Benchmark for Sr2Al6O11 (Pnnm)

Volume: expt.: 11.84 Å³/atom (diffraction) | calculated: DFT-r2SCAN 11.84 Å³/atom; PBE0 11.84 Å³/atom; r2SCAN+rVV10 11.74 Å³/atom; r2SCAN0 11.65 Å³/atom